HgPd3 [Pm-3m, No. 221]
functional: PET-OMAD-S (machine-learned potential)
mean atomic volume: 15.7 Å³ per atom

H2ZnSO5 [P-1, No. 2], (100) plane strained biaxially by -3.6%
functional: r2SCAN
longest Zn–X distance (X = first-shell neighbor): 2.205 Å
out-of-plane strain normal to (100): 3.230 %

HfZr3S8 [P-4m2], at 3 GPa
functional: PBEsol
lattice parameter along the a axis: 4.324 Å
lattice constant c: 12.45 Å
density: 5.054 g/cc
mean nearest-neighbour (NN) spacing: 2.519 Å
shortest Hf nearest-neighbour distance: 2.514 Å
longest Hf–X distance (X = first-shell neighbor): 2.514 Å

InCu2AlO4 [P-3m1, No. 164]
functional: PBE
effective mass of electrons: 0.52 mₑ

Zn4RbAs3 [P4/mmm, No. 123], [110] axis strained uniaxially by +0.8%
functional: rev-vdW-DF2
elastic strain energy: 0.160 meV/atom
σ (uniaxial, tension positive): 0.291 GPa

ZnHgSe2 [P3m1, No. 156]
functional: MACE-MPA-0+D3(BJ) (machine-learned potential)
formation energy per atom: -0.41 eV atom⁻¹

Al3PAs2 [P3m1, No. 156]
functional: WC
elastic stiffness c13: 41.17 GPa
elastic stiffness c33: 149.3 GPa
elastic stiffness c44: 36.45 GPa
Poisson's ratio (Hill): 0.272
HV (empirical estimate): 6.258 GPa
longitudinal sound speed in the polycrystalline material: 6.356 km s⁻¹

Mn2PdSSe2 [P3m1]
functional: r2SCAN
magnetic moment: 1.33 μB/atom

antimony arsenide [R3m, No. 160]
functional: r2SCAN
lowest zone-center optical phonon frequency (negative if imaginary): 142.0 cm-1

Hg5Se4Te [I-4m2, No. 119], [100] axis strained uniaxially by +1.5%
functional: Stillinger-Weber (force field)
elastic strain energy: 0.953 meV/atom
σ (uniaxial, tension positive): 0.705 GPa

AlGaInP3 [P3m1, No. 156]
functional: PET-MAD-S 1.6 (machine-learned potential)
bulk modulus B0: 74 GPa

cadmium selenide [F-43m, No. 216], at the lattice parameters of CdS
functional: HSE06
theoretical band gap: 1.53 eV
observed: unstrained CdSe (zincblende, F-43m): band gap 1.7 eV (300 K)

rock-salt cesium fluoride [Fm-3m, No. 225], under 2 GPa pressure
functional: AM05
mean atomic volume: 25.6 Å³ per atom
observed: CsF (Fm-3m) at ambient pressure: volume 27.11 Å³/atom (diffraction)

GaLuO3 [P3m1, No. 156], (0001) plane strained biaxially by -3.6%
functional: MACE-MPA-0+D3(BJ) (machine-learned potential)
mean atomic volume: 11.9 Å³ per atom

rhombohedral cesium germanium trichloride
functional: LDA
theoretical band gap: 1.95 eV

spinel tricobalt tetroxide
functional: PBE
remark: doubtful
mean atomic volume: 9.3 Å³ per atom
observed: volume 9.37 Å³/atom (diffraction)

Al2TaTi [Cmmm, No. 65]
functional: MACE-MPA-0 (machine-learned potential)
formation energy per atom: -0.33 eV atom⁻¹

chromium diiodide [P21, No. 4]
functional: HSE06
theoretical band gap: 2.27 eV

TiPO3, sheet
functional: PBEsol
remark: doubtful
magnetic moment: 0.19 μB/atom

Ir2CoPtO6 [P2/m, No. 10]
functional: PBE+U
largest local spin magnetic moment μ_spin: 2.700 μB

Fe2Co3Cu3 [P4mm], +3.6% biaxial strain in the (001) plane, other dimensions held
functional: SevenNet-0 (machine-learned potential)
elastic strain energy: 26.35 meV/atom
mean biaxial stress (tension positive): 8.769 GPa

Sn3S2Se4 [R3, No. 146], under 0.5 GPa pressure
functional: PBE+D3(BJ)
remark: without LO-TO splitting
maximum zone-center phonon frequency (no LO-TO splitting): 295 cm-1

Hf8C3N3 [C2/m], +2% biaxial strain in the (001) plane
functional: r2SCAN
DOS within ~0.4 eV of EF: 0.409 states/eV per atom
elastic strain energy: 12.84 meV/atom
mean biaxial stress (tension positive): 7.717 GPa

Sn3SiC4 [P-43m, No. 215], (001) plane strained biaxially by -0.8%
functional: LAK
mean atomic volume: 14.7 Å³ per atom

Ti5Se4 [I4/m, No. 87], (001) plane strained biaxially by +0.75%
functional: r2SCAN
lattice parameter along the a axis: 9.752 Å
lattice constant c: 3.481 Å
density: 5.569 g/cc
mean nearest-neighbour (NN) spacing: 2.601 Å
shortest Ti nearest-neighbour distance: 2.589 Å
longest Ti–X distance (X = first-shell neighbor): 2.856 Å

Hg3MgSeTe3 [P4/mmm, No. 123]
functional: PBEsol
mean atomic volume: 25.9 Å³ per atom

LuInGa2O6 [Cm]
functional: PBE
remark: doubtful
hole conductivity effective mass (directional harmonic mean): 2.364 mₑ

NiCoPt2Si8 [R3m, No. 160]
functional: PBE
DOS within ~0.4 eV of EF: 0.225 states/eV per atom

Ge3Si3N8 [Pm]
functional: LDA
hole conductivity effective mass (directional harmonic mean): 1.229 mₑ

ZnMgTe2 [R3m, No. 160]
functional: PBEsol
theoretical direct band gap: 1.304 eV

L12 Co3Nb [Pm-3m, No. 221], under 7.5 GPa pressure
functional: PET-OMat-S (machine-learned potential)
longitudinal sound speed in the polycrystalline material: 6.555 km s⁻¹
speed of sound (shear waves, polycrystal): 3.614 km s⁻¹
Debye temperature (elastic): 528.1 K

MoNb2ZrN4 [P3m1, No. 156]
functional: rSCAN
DOS within ~0.2 eV of EF: 0.310 states/eV per atom